Formula & Symmetry & Theory & Result & experiment \\
\hline
β-Bi₂Pd & - & DFT (PBE) & density 11.38 g/cm³; mean distance to the nearest neighbour 2.999 Å; lattice constant a 3.420 Å; lattice constant c 13.09 Å; mean distance from the Bi site to its 14 nearest neighbours 3.528 Å & density = 11.87 g/cm³ (β, X-ray density), a = 3.362, c = 12.983 Å (body-centred tetragonal beta phase) \\
AlGaP2 & Ima2 & DFT (PBE) & density 3.153 g/cm³; mean distance to the nearest neighbour 2.383 Å; lattice constant a 7.789 Å; lattice constant b 7.788 Å; lattice constant c 11.02 Å & - \\
CdSnN₂ & P3m1 & DFT (PBE) & density 6.554 g/cm³; mean distance to the nearest neighbour 2.111 Å; lattice constant a 3.565 Å; lattice constant c 5.965 Å; mean distance from the Cd site to its 4 nearest neighbours 2.253 Å & - \\
Pt₇Ag & Fm-3m & DFT (PBEsol) & density 20.20 g/cm³; mean distance to the nearest neighbour 2.777 Å; lattice constant a 7.854 Å; mean distance from the Ag site to its 12 nearest neighbours 2.777 Å & - \\